DFT results

Compound, Space group, Case, measured, Functional, Calculated bandgap [eV]
1T'-TaTe2, "C2/m, No. 12", -, "band gap 0 eV (metallic, no gap)", LDA (VWN), 0.0
Ba2CaTeO6, "Fm-3m, No. 225", -, -, PBE0@PBE, 5.8
ordered Sr0.5Ba0.5TiO3, "P4/mmm, No. 123", on the lattice of SrBaHf2O6, "Sr0.5Ba0.5TiO3 (alloy, Pm-3m): optical gap 3.05 eV (film, spin-coated at 5500 rpm on Si(100), annealed 850 C, reflectance Tauc plot)", HSE06, 2.7
RhCu, "Cmmm, No. 65", at 3 GPa, -, r2SCAN, 0.0